DFT results

## hexagonal ZrO (P-62m), uniaxial [1-100] strain of +1.6%, laterally clamped
PBEsol results
remark: without LO-TO splitting
maximum zone-center phonon frequency (no LO-TO splitting): 516 cm-1

## KCaScF6 (P-6)
HSE06 results
remark: without LO-TO splitting
maximum zone-center phonon frequency (no LO-TO splitting): 436 cm-1

## TaFeRh2 (P4/mmm)
MACE-MPA-0 (machine-learned potential) results
remark: without LO-TO splitting
maximum zone-center phonon frequency (no LO-TO splitting): 207 cm-1

## Cu3AsS4 (P-43m)
PBEsol results
remark: without LO-TO splitting
maximum zone-center phonon frequency (no LO-TO splitting): 331 cm-1

## Mg2HgSn (Fm-3m)
PBEsol results
remark: without LO-TO splitting
maximum zone-center phonon frequency (no LO-TO splitting): 171 cm-1

## Sc4As3Se (Pm-3m)
PBEsol results
remark: without LO-TO splitting
maximum zone-center phonon frequency (no LO-TO splitting): 258 cm-1

## CaCo2O6 (P-31m)
r²SCAN results
remark: without LO-TO splitting
maximum zone-center phonon frequency (no LO-TO splitting): 685 cm-1

## LuSi2TaO8 (I-4m2)
r²SCAN results
remark: without LO-TO splitting
maximum zone-center phonon frequency (no LO-TO splitting): 1072 cm-1

## Sc3Ru2Cd (P4/mmm)
PET-OMAD-S (machine-learned potential) results
remark: without LO-TO splitting
maximum zone-center phonon frequency (no LO-TO splitting): 315 cm-1

## K2HfF4BrCl (Cm), at 6 GPa
PBEsol results
remark: without LO-TO splitting
maximum zone-center phonon frequency (no LO-TO splitting): 585 cm-1

## AlB2-type VB2 (P6/mmm), +3% shear strain between [0001] and [1-100]
PET-MAD-S 1.6 (machine-learned potential) results
remark: without LO-TO splitting
maximum zone-center phonon frequency (no LO-TO splitting): 901 cm-1

## Ir2CuAl (Fm-3m)
PET-OMat-S (machine-learned potential) results
remark: without LO-TO splitting
maximum zone-center phonon frequency (no LO-TO splitting): 309 cm-1

## ordered Cd0.2Hg0.8Te (R3m)
r²SCAN results
remark: without LO-TO splitting
maximum zone-center phonon frequency (no LO-TO splitting): 147 cm-1
experiment: Cd0.2Hg0.8Te (alloy, F-43m): highest zone-centre phonon 151.5 cm⁻¹ (film, 300 K, far-infrared reflectivity)

## ordered ZnS0.2Te0.8 (R3m), +1.12% [11-20]/[0001] shear strain
HSE06 results
remark: without LO-TO splitting
maximum zone-center phonon frequency (no LO-TO splitting): 305 cm-1

## C49 ZrSi2, under uniaxial strain of +3% in the [100] direction
PBEsol results
remark: without LO-TO splitting
maximum zone-center phonon frequency (no LO-TO splitting): 435 cm-1

## beta1-Cu3Al
PET-OMat-S (machine-learned potential) results
remark: without LO-TO splitting
maximum zone-center phonon frequency (no LO-TO splitting): 285 cm-1

## MnGe (P6/mmm), cell parameters taken from MnSn
PBEsol results
remark: without LO-TO splitting
maximum zone-center phonon frequency (no LO-TO splitting): 217 cm-1

## Sn5Ge4Pb3 (P3m1)
PET-OMAD-S (machine-learned potential) results
remark: without LO-TO splitting
maximum zone-center phonon frequency (no LO-TO splitting): 226 cm-1

## TaRhNiCu (I-4m2)
r²SCAN results
remark: without LO-TO splitting
maximum zone-center phonon frequency (no LO-TO splitting): 233 cm-1

## ordered Mg0.5Zn0.5Te (I-42d)
PBEsol results
remark: without LO-TO splitting
maximum zone-center phonon frequency (no LO-TO splitting): 255 cm-1

## AgCd2GaSe4 (I-42m)
PBEsol results
remark: without LO-TO splitting
maximum zone-center phonon frequency (no LO-TO splitting): 234 cm-1

## Mo2WTiSi4 (Pmm2)
PBEsol results
remark: without LO-TO splitting
maximum zone-center phonon frequency (no LO-TO splitting): 435 cm-1

## Ti3InB (Pm-3m)
PET-MAD-S 1.6 (machine-learned potential) results
remark: without LO-TO splitting
maximum zone-center phonon frequency (no LO-TO splitting): 648 cm-1

## YPt3P (P4mm), -3% biaxial strain in the (001) plane, other dimensions held
r²SCAN results
remark: without LO-TO splitting
maximum zone-center phonon frequency (no LO-TO splitting): 484 cm-1

## Mo2Sn2PtS10 (P-3m1)
rVV10 results
remark: without LO-TO splitting
maximum zone-center phonon frequency (no LO-TO splitting): 364 cm-1

## Ga2AlP2As (Imm2), biaxial ε∥ = +2%, (010) plane
PBEsol results
remark: without LO-TO splitting
maximum zone-center phonon frequency (no LO-TO splitting): 417 cm-1

## In2SbBi (P-4m2)
PET-OMAD-S (machine-learned potential) results
remark: without LO-TO splitting
maximum zone-center phonon frequency (no LO-TO splitting): 167 cm-1

## Cu3Au-type ZrPt3, biaxial ε∥ = -1.5%, (001) plane
HSE06 results
remark: without LO-TO splitting
maximum zone-center phonon frequency (no LO-TO splitting): 183 cm-1

## Rb2LiTlI4 (P2/m)
SevenNet-0+D3(BJ) (machine-learned potential) results
remark: without LO-TO splitting
maximum zone-center phonon frequency (no LO-TO splitting): 154 cm-1

## CuBiS2 (Pnma), at 1.5 GPa
r²SCAN results
remark: without LO-TO splitting
maximum zone-center phonon frequency (no LO-TO splitting): 332 cm-1

## Rb2MnF4 (I4/mmm)
HSE06 results
remark: not the ground state; without LO-TO splitting
maximum zone-center phonon frequency (no LO-TO splitting): 358 cm-1

## TiTaNbC3 (P4mm)
PBEsol results
remark: without LO-TO splitting
maximum zone-center phonon frequency (no LO-TO splitting): 685 cm-1